[optB88-vdW] ordered ZnSe0.75S0.25 in Pm-3m, #221: volume = 19 Å³ per atom
[HSE06] Cd2AsI, 2D sheet (remark: doubtful): ionization potential = 4.6 eV
[PET-OMat-S+D3(BJ) (machine-learned potential)] ordered Zr0.5Ti0.5O2 in I-4m2, #119, +2% biaxial strain in the (001) plane, other dimensions held: energy relative to the unstrained cell = 13.71 meV/atom, mean in-plane stress, positive in tension = 8.036 GPa
[PBEsol] Ge4Si in Imma: longest distance from Ge to its first shell of neighbours = 2.451 Å
[PET-OMat-S+D3(BJ) (machine-learned potential)] VAl3O6 in R3, +2% biaxial strain in the (0001) plane, other dimensions held: energy relative to the unstrained cell = 12.67 meV/atom, mean in-plane stress, positive in tension = 10.70 GPa
[PBEsol] VS2, 2D sheet, on the lattice of TaS2: lowest optical phonon at the zone centre (negative if imaginary) = 87.22 cm⁻¹
[EAM (force field)] B11 TiAg, at 6 GPa: volume = 17 Å³ per atom [lab value: TiAg (P4/mmm) at ambient pressure: volume = 17.17 Å³/atom (diffraction)]
[LDA] α-B in R-3m, -2.4% biaxial strain in the (10-10) plane, other dimensions held: hole mass (harmonic mean over directions) = 0.273 m_e [lab value: unstrained B (β-rhombohedral, R-3m): hole mass = 1.8 m_e]
[r²SCAN] ordered In0.75Al0.25N in P3m1, #156: hole mass (harmonic mean over directions) = 0.241 m_e, shear modulus (Hill average) = 64.47 GPa, Young's modulus (Hill average) = 169.6 GPa, elastic constant C11 = 239.2 GPa, elastic constant C12 = 110.1 GPa
[PBEsol] RbAgO in P4/nmm, #129 (remark: without LO-TO splitting): highest zone-center phonon frequency = 575 cm⁻¹
[PBEsol] HfVMo2 in P2/m, #10: density of states within about 0.2 eV of the Fermi level = 1.114 states/eV per atom, mean Fermi velocity = 3.916 10⁵ m/s, shear modulus (Hill average) = 57.03 GPa, Young's modulus (Hill average) = 156.1 GPa, Poisson's ratio (Hill average) = 0.369, longitudinal speed of sound in a polycrystal = 4.989 km/s
[PBEsol] zincblende CdSe: density = 5.626 g/cm³, mean distance to the nearest neighbour = 2.637 Å, lattice constant a = 6.091 Å, mean distance from the Se site to its 4 nearest neighbours = 2.637 Å [lab value: density = 5.74 g/cm³ (zincblende, 300 K), a = 6.05 Å (β (cubic))]
[MACE-MPA-0 (machine-learned potential)] ordered Ga0.5Al0.5Sb in P-4m2, #115: lowest optical phonon at the zone centre (negative if imaginary) = 63.38 cm⁻¹
[GFN1-xTB (tight binding)] beta-Ga2O3, +3% biaxial strain in the (001) plane: volume = 12 Å³ per atom [lab value: unstrained Ga2O3 (C2/m): volume = 10.44 Å³/atom (273 K, diffraction)]
[vdW-DF-C09] WP in P-6m2: density of states within about 0.2 eV of the Fermi level = 0.378 states/eV per atom, mean Fermi velocity = 6.874 10⁵ m/s
[PBEsol] SnGe3 in P-3m1, +1.5% biaxial strain in the (0001) plane: lattice constant a = 4.226 Å, lattice constant c = 13.61 Å, density = 5.313 g/cm³, mean distance to the nearest neighbour = 2.511 Å, shortest distance from Ge to its first shell of neighbours = 2.463 Å, longest distance from Ge to its first shell of neighbours = 2.614 Å
[PBEsol] Ca2Ag3Ga3 in Pm, #6, +3% biaxial strain in the (010) plane: theoretical band gap = 0.0 eV
[RPBE] Cr4GaTlC2 in P-6m2, #187 (remark: doubtful: it includes the strain energy of another functional's geometry): formation energy = 0.1 eV per atom
[r2SCAN+D3(BJ)] ordered In0.75Ga0.25Se, 2D sheet (remark: doubtful): electron affinity = 4.5 eV
[PBEsol] rutile VO2, spins alternating (001) planes: density of states within about 0.4 eV of the Fermi level = 0.750 states/eV per atom, largest spin moment on one atom = 0.000 μB, energy relative to the ferromagnetic start = 44.77 meV per V atom
[PBEsol] cubic Laves phase SrPd2 in Fd-3m, #227: volume = 20 Å³ per atom [lab value: volume = 19.97 Å³/atom (diffraction)]
[PBE] orthorhombic NiSi in Pnma, #62: formation energy = -0.5 eV per atom [lab value: formation enthalpy = -20.6 kcal/mol (298 K)]
[LDA] Zr5Al2C3 in R-3m, #166, -0.5% biaxial strain in the (0001) plane: density of states within about 0.2 eV of the Fermi level = 0.287 states/eV per atom
[HSE06@PBE] Pb8S2Se3Te3 in Pmm2, +2% uniaxial strain along [001], other dimensions held: theoretical band gap = 0.9 eV